Within DD-RSH-CAM, Ba2Cl6Sr (P-62m, hexagonal) (at the lattice parameters of Ba2SrBr6) is found to have a theoretical band gap of 7.25 eV. Within HSE06+D3(BJ), Br2I2Ir (Cmmm, orthorhombic) is found to have a theoretical band gap of 0.00 eV. Within LDA (VWN), HfZrPt2Pd4 (P4/mmm) is found to have a theoretical band gap of 0.00 eV. L12 Rh3V (under biaxial strain of -0.8% in the (001) plane) was studied in HSE06, where its theoretical band gap equals 0.00 eV. Within B1WC, SiGe3N4O2 (P1) is found to have a theoretical band gap of 4.86 eV. B2 MgO was studied in HSE06, where its theoretical band gap equals 4.24 eV. As measured, MgO (Fm-3m) has a band gap of 8.0 eV (probably optical gap). Ge2Ta (P4/nmm, tetragonal) was studied in HSE06, where its theoretical band gap equals 0.00 eV. Experiment gives Ge2Ta (phase not stated) a band gap of 0 eV (metallic, no gap). Within LDA, ZrO2 (Pca21) (-1.5% biaxial strain in the (010) plane) is found to have a theoretical band gap of 3.75 eV. When unstrained ZrO2 (phase not stated) is measured, the band gap is 5.7 eV (approximate). AlSbSi (P3m1, trigonal) ((11-20) plane strained biaxially by +3%, remaining dimensions unchanged) was studied in HSE06, where its theoretical band gap equals 0.36 eV. CrF6Tl (R-3, rhombohedral) ((0001) plane strained biaxially by +1.5%, remaining dimensions unchanged) was studied in HSE06, where its theoretical band gap equals 3.27 eV. S3SeTiV (Pm, monoclinic) was studied in BEEF-vdW, where its theoretical band gap equals 0.00 eV. As2NNi2Sr2 (C2/m, monoclinic) was studied in HISS, where its theoretical band gap equals 0.00 eV. BeCd4S5 (I-4, tetragonal) was studied in r2SCAN, where its theoretical band gap equals 2.03 eV. Within r2SCAN+rVV10, SiU3 (I4/mcm, tetragonal) is found to have a theoretical band gap of 0.00 eV. In the lab, SiU3 (I4/mcm) shows a band gap of 0 eV (metallic, no gap). CdO4Sc2 (P-42m, tetragonal) was studied in HSE06, where its theoretical band gap equals 4.20 eV. Within LC-ωPBE, ILiNiO6 (P312, trigonal) is found to have a theoretical band gap of 8.35 eV. N2OTaY (Pmc21, orthorhombic) (5 GPa) was studied in HSE06, where its theoretical band gap equals 3.56 eV. In experiments on N2OTaY (alloy, Pnma) at ambient pressure, the band gap is 2.1 eV (diffuse reflectance). Within PBEsol, Ni4Pt7 (P-1, triclinic) (under biaxial strain of +1% in the (010) plane) is found to have a theoretical band gap of 0.00 eV. Cu2Pd3Sr (P6/mmm, hexagonal) was studied in SCAN, where its theoretical band gap equals 0.00 eV. AuCl4Tl (C2/m, monoclinic) (at the lattice parameters of AuTlBr4) was studied in PBE0, where its theoretical band gap equals 3.56 eV. TiTa2Mo (F-43m) was studied in PBEsol, where its theoretical band gap equals 0.00 eV. AlGaNp (P6/mmm, hexagonal) was studied in TM (remark: doubtful), where its theoretical band gap equals 0.00 eV. ordered MgS0.6Se0.4 (Immm, orthorhombic) was studied in HSE06, where its theoretical band gap equals 2.89 eV. ordered Cs2PdTe1.5Se0.5 (Pm, monoclinic) was studied in optPBE-vdW, where its theoretical band gap equals 1.04 eV. ordered Ga0.875Al0.125Te0.125Se0.875 (P3m1, trigonal) (2 GPa) was studied in evGW0@PBEsol, where its theoretical band gap equals 1.33 eV. Rb3CoH6 (Fm-3m) (-1.2% biaxial strain in the (111) plane) was studied in B1WC, where its theoretical band gap equals 3.92 eV. Within PBEsol, Pd9AgBi2 (P4/mmm) is found to have a theoretical band gap of 0.00 eV. FePbSn (Ima2, orthorhombic) ((100)-layered antiferromagnetic order) was studied in HSE06, where its theoretical band gap equals 0.00 eV. Cu2HgGeTe4 (Fmm2) was studied in HSE06, where its theoretical band gap equals 0.38 eV. Within PBEsol, Co6NiPt (C2/m, monoclinic) (ε_[100] = -1.2%, uniaxial) is found to have a theoretical band gap of 0.00 eV. Within HSE06, Gd6O12U (R-3, rhombohedral) is found to have a theoretical band gap of 3.41 eV. C5H6N2O5 (P-1, triclinic) (under biaxial strain of +1.2% in the (001) plane) was studied in rVV10, where its theoretical band gap equals 2.43 eV.